Calculated properties

r2SCAN+rVV10 with HSE06 band edges predicts that CuS(0001) deposited on MgPSe3(0001) (remark: this method failed a lab check: a barrier's change between two metals on one substrate) has a Schottky barrier Φ_n of 0.80 eV and a Schottky barrier Φ_p of 2.20 eV.
G0W0@r2SCAN gives Sr4V2O21Se6 (space group Fdd2) (based on the r2SCAN crystal structure) a theoretical band gap E_g of 5.09 eV. Measurements on it find a band gap of 2.66 eV (powder, UV-vis diffuse reflectance).
r2SCAN+rVV10 predicts that SrSbTe2F (space group P4/nmm) has a size of the Sb NMR quadrupolar coupling C_Q of 85.8 MHz and a highest-frequency Sb NQR line of 25.8 MHz.
r2SCAN with spin–orbit coupling predicts that Fe2YSi2 (space group I4/mmm) has a magnetic anisotropy energy density of -0.66 MJ/m³ and a magnetocrystalline anisotropy energy of -0.16 meV per magnetic atom.